Simulation summary

copper(I) oxide (Cu2O) (Pn-3m), ε_biax = +2.4% in the (001) plane; AM05; calculated smallest valence-to-conduction band gap at the same k-point 0.434 eV [experimental value: unstrained Cu2O (cuprite, Pn-3m): band gap = 2.1 eV]
zinc-blende BeS (F-43m), +1.5% uniaxial strain along [001], other dimensions held; GW (G0W0@PBE); calculated smallest valence-to-conduction band gap at the same k-point 7.079 eV
Al4As3Sb (Cm), -0.5% biaxial strain in the (010) plane; HSE06@PBE; calculated smallest valence-to-conduction band gap at the same k-point 1.706 eV
baddeleyite (zirconium dioxide), ε_biax = -1.5% in the (010) plane; HSE06@PBE; calculated smallest valence-to-conduction band gap at the same k-point 5.890 eV [experimental value: unstrained ZrO2 (monoclinic, P21/c): smallest direct gap = 5.3 eV (electron energy loss spectroscopy)]
α-CsCl (Pm-3m), -0.5% biaxial strain in the (111) plane; PBE0@PBE; calculated smallest valence-to-conduction band gap at the same k-point 7.414 eV [experimental value: unstrained CsCl (Pm-3m): band gap = 8.2 eV]
half-Heusler titanium cobalt antimonide; LDA+U+SOC; calculated smallest valence-to-conduction band gap at the same k-point 1.717 eV
BaMgSe2 (R-3m), 6 GPa; GW (G0W0@PBEsol); calculated smallest valence-to-conduction band gap at the same k-point 3.314 eV
boron phosphate (BPO4) (I-4), 15 GPa; r²SCAN+D3(BJ); calculated smallest valence-to-conduction band gap at the same k-point 9.320 eV
HfZrAs2I2, 2D sheet; PBE0@PBE; calculated smallest valence-to-conduction band gap at the same k-point 2.197 eV
cubic barium fluoride (Fm-3m); r2SCAN; calculated smallest valence-to-conduction band gap at the same k-point 7.356 eV [experimental value: smallest direct gap = 11.0 eV (fluorite, single crystal, Γ15-Γ1 interband transition, above exciton peak, reflection spectra)]
SrSnTi2O6 (Fm-3m); HSE06; calculated smallest valence-to-conduction band gap at the same k-point 3.031 eV
Sc3Ga2N5 (C2/m), using the Sc3Al2N5 cell parameters; HSE06; calculated smallest valence-to-conduction band gap at the same k-point 2.672 eV